Computed values

orthorhombic scandium rhodium copper germanide (Sc<sub>3</sub>RhCu<sub>2</sub>Ge<sub>3</sub>) [Amm2] was studied in DFT-r2SCAN, where its volume per atom equals 16.3 Å³ per atom.

Within DFT-r2SCAN, SrIrNi [Imma] (-0.8% uniaxial strain along [100]) is found to have a volume per atom of 17.8 Å³ per atom.

triclinic In<sub>6</sub>PAs<sub>2</sub>Sb<sub>3</sub> [P1] was studied in PET-MAD-S 1.6 (machine-learned potential), where its volume per atom equals 31.1 Å³ per atom.

triclinic tin lead oxide (SnPb<sub>5</sub>O<sub>8</sub>) [P-1] was studied in r2SCAN+rVV10, where its volume per atom equals 17.7 Å³ per atom.

Within DFT-r2SCAN, Pd2PtC2 [C2] (-1.5% biaxial strain in the (010) plane) is found to have a volume per atom of 12.4 Å³ per atom.

Within WC, tetragonal intermetallic TaMn<sub>2</sub>Ga [P4/mmm] is found to have a volume per atom of 13.2 Å³ per atom.

Within r2SCAN+rVV10, monoclinic tin rhenium telluride (SnReTe<sub>4</sub>) [C2/m] is found to have a volume per atom of 28.7 Å³ per atom.

orthorhombic calcium iron silicide (CaFeSi<sub>2</sub>) [Cmcm] was studied in PET-OMat-S (machine-learned potential), where its volume per atom equals 17.1 Å³ per atom.

Within DFT-r2SCAN, monoclinic intermetallic CoNiAl<sub>2</sub> [P2<sub>1</sub>/m] is found to have a volume per atom of 12.0 Å³ per atom.

Within DFT-PBEsol, tetragonal intermetallic MnCo<sub>2</sub>Al<sub>3</sub> [P4/mmm] is found to have a volume per atom of 11.6 Å³ per atom.

anti-rutile dititanium nitride was studied in PET-OMat-S (machine-learned potential), where its volume per atom equals 12.4 Å³ per atom. Experimentally, it has a volume of 12.37 Å³/atom (diffraction).

Within DFT-r2SCAN, trigonal intermetallic IrCu<sub>4</sub>Ag [P3m1] (+2% uniaxial strain along [11-20]) is found to have a volume per atom of 13.2 Å³ per atom.

Within DFT-PBEsol, CrRhPd6 [P4/mmm] (-3% biaxial strain in the (110) plane) (remark: doubtful) is found to have a volume per atom of 13.9 Å³ per atom.

GaAl3BP5 [R3m] was studied in GFN1-xTB (tight binding), where its volume per atom equals 19.8 Å³ per atom.

Within MACE-MPA-0 (machine-learned potential), rhombohedral intermetallic Fe<sub>2</sub>CoPd<sub>3</sub>Ni<sub>2</sub> [R3m] (at 6 GPa) is found to have a volume per atom of 12.8 Å³ per atom.

InGa4P2N2Sb [Cm] (at 5 GPa) was studied in DFT-r2SCAN, where its volume per atom equals 17.7 Å³ per atom.

monoclinic ZnTa<sub>2</sub>O<sub>6</sub> (zinc tantalate) [C2] (+1.2% biaxial strain in the (001) plane) was studied in DFT-r2SCAN, where its volume per atom equals 12.6 Å³ per atom. Experimentally, unstrained ZnTa2O6 (Pbcn) has a volume of 11.32 Å³/atom (diffraction).

tetragonal intermetallic NbW<sub>4</sub>Mo<sub>5</sub> [P4/mmm] was studied in MS-PBEl, where its volume per atom equals 15.8 Å³ per atom.

C42H24N16S2 [P-1] was studied in rVV10, where its volume per atom equals 11.1 Å³ per atom.

face-centered cubic palladium (-0.75% biaxial strain in the (111) plane) was studied in DFT-r2SCAN, where its volume per atom equals 14.9 Å³ per atom. Experiment gives unstrained Pd (Fm-3m) a volume of 14.75 Å³/atom (diffraction).

CoNiSi4 [Pmmn] (+1.5% biaxial strain in the (100) plane) was studied in GFN1-xTB (tight binding) (remark: doubtful: it relaxed to a cell whose proportions differ from the given one's by over 8%), where its volume per atom equals 14.7 Å³ per atom.

cubic strontium tungsten indium oxide (Sr<sub>2</sub>WInO<sub>6</sub>) [Fm-3m] was studied in DFT-r2SCAN, where its volume per atom equals 13.5 Å³ per atom.

Within DFT-r2SCAN, trigonal Zr<sub>5</sub>TaSiC<sub>3</sub> [P3m1] is found to have a volume per atom of 16.6 Å³ per atom.

ZrIrSb [P-62m] was studied in DFT-r2SCAN, where its volume per atom equals 19.6 Å³ per atom.

tetragonal PbS (lead monosulfide) [I4/mmm] was studied in rev-vdW-DF2, where its volume per atom equals 26.6 Å³ per atom. Measurements on PbS (Fm-3m) find a volume of 26.15 Å³/atom (diffraction).

Within DFT-r2SCAN, cubic perovskite potassium trifluoronickelate (-1.5% biaxial strain in the (001) plane) is found to have a volume per atom of 12.5 Å³ per atom.

Within MACE-MPA-0 (machine-learned potential), tetragonal SrPdAuAsSb [P4/nmm] is found to have a volume per atom of 23.5 Å³ per atom.

Within AM05+U, cubic strontium lead oxide (Sr<sub>3</sub>PbO<sub>4</sub>) [Pm-3m] is found to have a volume per atom of 17.1 Å³ per atom.

Within DFT-PBEsol, orthorhombic strontium vanadium nitride (Sr<sub>3</sub>VN<sub>3</sub>) [Cmcm] is found to have a volume per atom of 18.3 Å³ per atom.

delafossite silver indium oxide was studied in MACE-MPA-0 (machine-learned potential), where its volume per atom equals 15.6 Å³ per atom. Experimentally, it has a volume of 14.63 Å³/atom (diffraction).

Within PET-OMat-S (machine-learned potential), orthorhombic intermetallic RhCu<sub>2</sub>Al<sub>4</sub> [Cmmm] (+2% biaxial strain in the (001) plane) is found to have a volume per atom of 14.9 Å³ per atom.

Within DFT-r2SCAN, HfTiGa4Al6 [I-42m] is found to have a volume per atom of 17.2 Å³ per atom.